First-principles data

InGaSSe, sheet; optB86b-vdW (remark: doubtful); ionization potential (IP) 6.09 eV
α-Co (P63/mmc, #194); DFT-PBEsol (remark: doubtful); Fermi-surface average of v_F 3.463 10⁵ m/s
HILi6S2 (C2, #5), +3% (001) biaxial strain; DFT-PBEsol; a-axis length 6.863 Å; b lattice parameter 6.215 Å; unit-cell edge length c 8.805 Å; ρ_calc 2.081 g cm⁻³; mean nearest-neighbour distance 2.233 Å; minimum first-shell coordination distance d_min of H 1.861 Å
ordered GaAs0.625Sb0.375 (Cm, #8); PBE+D3 (remark: doubtful: it includes the strain energy of another functional's geometry); ΔE_f -0.26 eV atom⁻¹
AlB3GaN5 (R3m, #160), +1.5% (11-20) biaxial strain; DFT-PBEsol; hole effective mass m_h* harmonically averaged over directions 0.912 m_e; strain energy per atom 6.571 meV atom⁻¹; average in-plane stress (tensile positive) 8.942 GPa
Al2GeO7Si (Cm, #8); DFT-r2SCAN; computed E_g 4.41 eV
Na2OsS4 (P-62m); SevenNet-l3i5 (machine-learned potential) (remark: without LO-TO splitting); ω_max(Γ) 360 1/cm
Cs2NaAgF6 (Fm-3m); DFT-r2SCAN; V/N 17.2 A^3/atom
ordered Mg0.375Zn0.625S0.5Se0.5 (Pm, #6), uniaxial [010] strain of -1.5%; DFT-PBEsol; electron effective mass 0.16 m_e
HfTi2VO8 (Cm); DFT-r2SCAN (remark: doubtful); hole effective mass m_h* harmonically averaged over directions 5.623 m_e
Cu2O (Pn-3m, #224); revPBE+D3; computed E_g 0.44 eV [measured: band gap = 2.17 eV (cuprite)]
Hf5N6Zr (P2/m, #10), strained +3.38% in shear between [010] and [001]; DFT-PBE; electronic DOS in a window of about ±0.4 eV centered on the Fermi energy 0.292 states/eV per atom; strain energy per atom 8.010 meV atom⁻¹; τ_shear 6.566 GPa
CdNi3O4 (C2/m, #12), strained +1.5% in shear between [100] and [001]; DFT-PBEsol; magnetic moment 0.00 μ_B/atom
Cl3GeI3InTl (R3m, #160), -2% (0001) biaxial strain; rev-vdW-DF2; strain energy per atom 3.438 meV atom⁻¹; average in-plane stress (tensile positive) -0.773 GPa
ReSTe (F-43m, #216); SevenNet-0 (machine-learned potential); V/N 22.8 A^3/atom [measured: volume = 21.19 Å³/atom (diffraction)]
Cs2Au2Br5I (Fmm2); PET-MAD-S 1.6 (machine-learned potential); VRH shear modulus G 7.58 GPa; polycrystalline Young's modulus (Hill) 19.81 GPa
ordered GeTe0.5Se0.5 (P4/mmm, #123); rev-vdW-DF2; c44 26.11 GPa; ν_H 0.191; polycrystalline longitudinal sound velocity 4.317 km/s; transverse wave speed c_T in a polycrystalline solid 2.668 km/s; Debye temperature Θ_D from the average sound velocity 300.7 K
ordered Zr0.5Ti0.5MoSi2 (Pmm2, #25); DFT (LDA); electronic DOS in a window of about ±0.2 eV centered on the Fermi energy 0.648 states/eV per atom
ordered Zr0.5Hf0.5Si (P21/m, #11); DFT-PBE (remark: doubtful: it includes the strain energy of another functional's geometry); ΔE_f -0.89 eV atom⁻¹
Na2Nb2O3Te3 (R3m, #160); MACE-MPA-0 (machine-learned potential); lowest optical phonon frequency at Γ (imaginary shown as negative) -72.73 1/cm
Se4TaV (P-6m2, #187), AFM stacking of FM (10-10) layers; vdW-DF-cx; highest spin moment of any atom 0.000 Bohr magnetons
As2Te3 (C2/m, #12); PBE+D3(BJ); a-axis length 14.08 Å; b lattice parameter 4.034 Å; unit-cell edge length c 9.726 Å; ρ_calc 6.444 g cm⁻³; mean nearest-neighbour distance 2.746 Å; conventional unit-cell parameter β 96.23 deg [measured: a = 14.337, b = 4.015, c = 9.887 Å (powder diffraction, on the paper's own axes), density = 6.25 g/cm³ (monoclinic)]
Al8Ir3Ti (Cmmm, #65); DFT-PBE; V/N 18.1 A^3/atom
S4SnW (P-6m2, #187); r2SCAN+rVV10; V/N 20.2 A^3/atom
BaCaO8Pt3 (R3m, #160); DFT (LDA); ΔE_f -1.64 eV atom⁻¹
Co6TiSiGe5 (P6mm), +0.75% uniaxial strain along [0001]; DFT-PBEsol; magnetic moment 0.03 μ_B/atom
PtGe (I-4m2); DFT-PBE; computed E_g 0.00 eV [measured: PtGe (phase not stated): band gap = 0 eV (a metal, no gap)]
Cl4F2Zr3, 2D sheet; DFT-PBEsol; EA 2.92 eV
B6N5P (R32, #155); GFN1-xTB (tight binding); lowest optical phonon frequency at Γ (imaginary shown as negative) -235.3 1/cm
ordered Sn0.8Ge0.2Se0.2Te0.8 (R3m, #160); DFT-HSE06; computed E_g 0.58 eV
NbO8TiZr2 (C2/m, #12); DFT-r2SCAN; highest spin moment of any atom 0.486 Bohr magnetons
AgH8Li3N4 (I-4, #82), +1.5% (001) biaxial strain; DFT-PBEsol; V/N 8.4 A^3/atom